Calculated properties

We ran B1WC on SrThBr6 (#148) (+1% equibiaxial strain in (0001)) and found that its theoretical minimum vertical band gap is 5.508 eV. We ran HSE06+D3(BJ) on PoCl (C2/m) (+1.5% biaxial strain in the (001) plane) and found that its theoretical minimum vertical band gap is 0.989 eV. When CaP2O6 (C2/m) is calculated with DD-RSH-CAM+SOC, the theoretical minimum vertical band gap is 9.771 eV. When In2AlP2As (I-4m2) (+1.6% biaxial strain in the (001) plane, other dimensions held) is calculated with HSE06 hybrid DFT, the theoretical minimum vertical band gap is 1.544 eV. When LiCa2NTe (P4/mmm) is calculated with HLE16, the theoretical minimum vertical band gap is 1.178 eV. When GeSi2 (Imma) (at 4 GPa) is calculated with HSE06 hybrid DFT, the theoretical minimum vertical band gap is 1.510 eV. We ran HSEsol on MgPb2ZnSe4 (P-42m) and found that its theoretical minimum vertical band gap is 1.692 eV and its hole effective mass (harmonic mean over directions) is 0.442 m₀. When Cu2CdSnS2Se2 (#42) is calculated with HSE06 hybrid DFT, the theoretical minimum vertical band gap is 0.884 eV. When Ca2SnSiAs4 (#82) is calculated with HSE06 hybrid DFT, the theoretical minimum vertical band gap is 1.757 eV and the hole effective mass (harmonic mean over directions) is 0.326 m₀. We ran HSEsol on Te3SeO8 (#5) and found that its theoretical minimum vertical band gap is 4.238 eV. When Na3MoO3F3 (R3) (-1.5% biaxial strain in the (0001) plane) is calculated with r²SCAN0, the theoretical minimum vertical band gap is 6.817 eV. When Li2TlPO4 (I-42m) (-0.5% uniaxial strain along [100]) is calculated with DSH, the theoretical minimum vertical band gap is 5.777 eV. We ran HSE06 hybrid DFT on Sn2Ge2S3Se (#8) (+2% equibiaxial strain in (001), other strain components zero) and found that its theoretical minimum vertical band gap is 0.447 eV. When SrPbC4N4S4 (#5) is calculated with DD-r²SCANH, the theoretical minimum vertical band gap is 4.960 eV. We ran HSE06 hybrid DFT on Ca4SrO5 (#87) and found that its theoretical minimum vertical band gap is 5.239 eV and its hole effective mass (harmonic mean over directions) is 0.856 m₀. When Rb2NaTa3O9 (#164) (constrained to the K2NaTa3O9 lattice) is calculated with HSE06 hybrid DFT, the theoretical minimum vertical band gap is 3.831 eV. We ran HSE06 hybrid DFT on MgZn2S2Te (#44) (under uniaxial strain of -1.6% in the [100] direction) and found that its theoretical minimum vertical band gap is 2.172 eV. We ran DFT (PBEsol) on Ga2Al3As5 (#44) and found that its theoretical minimum vertical band gap is 1.238 eV. We ran TASK on Ga2AlN2P (#44) (+1.5% equibiaxial strain in (100), other strain components zero) and found that its theoretical minimum vertical band gap is 0.975 eV. When Mg2Cd3Se3Te2 (#160) (under uniaxial strain of -1.2% in the [0001] direction) is calculated with HSE06 hybrid DFT, the theoretical minimum vertical band gap is 1.286 eV, the strain energy Es is 0.785 meV atom⁻¹ and the uniaxial stress (tension positive) is -0.680 GPa. When AlB3N4 (P-43m) (+1.5% uniaxial strain along [111]) is calculated with HSE06 hybrid DFT, the theoretical minimum vertical band gap is 4.984 eV. When Cu2GaAlTe4 (#82) is calculated with HSE06 hybrid DFT, the theoretical minimum vertical band gap is 1.675 eV and the hole effective mass (harmonic mean over directions) is 0.309 m₀. Measurements on Cu2GaAlTe4 (alloy, I-42d) find a band gap of 1.45 eV (nanostructure). When Ba2MgSeO6 (#225) is calculated with HSEsol+SOC, the theoretical minimum vertical band gap is 2.807 eV. When CdZn5SSe5 (#8) (+3.6% [001]/[010] shear strain) is calculated with DFT-LDA, the theoretical minimum vertical band gap is 1.068 eV.